DFT results

[r2SCAN meta-GGA] cubic BSb: calculated band gap = 0.9 eV
[GGA-PBE] zinc-blende AlAs [F-43m]: calculated band gap = 1.5 eV; vs measured: band gap 2.16 eV (298 K)
[HSE06@PBE] cubic Ga4AsP3 [P-43m]: calculated band gap = 1.9 eV; vs measured: GaP0.75As0.25 (alloy, F-43m): band gap 2.12 eV (300 K, indirect, single-crystal epitaxial film, optical measurement)
[DFT-LDA] antifluorite Li2S: calculated band gap = 3.1 eV
[HSE06@PBE] zincite (ZnO), (0001) in-plane biaxial strain of +0.5%: calculated band gap = 2.6 eV; vs measured: unstrained ZnO (wurtzite, P63mc): band gap 3.44 eV (single crystal, 10 K, photoluminescence)
[GGA-PBEsol] OsS2 [Pnnm], on the lattice of FeS2: calculated band gap = 0.2 eV; vs measured: unstrained OsS2 (pyrite, Pa-3): optical gap 2.0 eV (polycrystal)
[HSE03] cubic NbFeAs [F-43m]: calculated band gap = 1.2 eV
[WC] trigonal AgCuAl2 [P3m1]: calculated band gap = 0.0 eV